Calculated properties

Formula  Symmetry  Case  Method  Remark  Average volume per atom [Å3/atom]  experimental value
MoAl8  I4/mmm  -  SevenNet-0 (machine-learned potential)  doubtful: it relaxed to a cell whose proportions differ from the given one's by over 8%  15.8  -
ordered Cr3Sn0.5Si0.5  P-3  -  DFT-r2SCAN  -  12.4  -
Mg3GaN3 (magnesium gallium nitride)  P63/mmc  -  DFT-r2SCAN  -  13.8  -
TiWS2Se2  P-3m1  -0.5% biaxial strain in the (0001) plane  GFN1-xTB (tight binding)  doubtful: it relaxed to a cell whose proportions differ from the given one's by over 8%  17.4  -
ordered Ba0.25Sr0.5Ca0.25S  Cmmm  -  DFT-HSE06  -  27.7  -
AlCo  Pnma  -  DFT-HSE06  -  11.5  -
Hf3Nb2Se9Te  P3m1  -  r2SCAN+rVV10  -  24.5  -
neodymium cuprate  I4/mmm  -  MACE-MPA-0 (machine-learned potential)  -  13.9  volume = 13.57 Å³/atom (293 K, diffraction)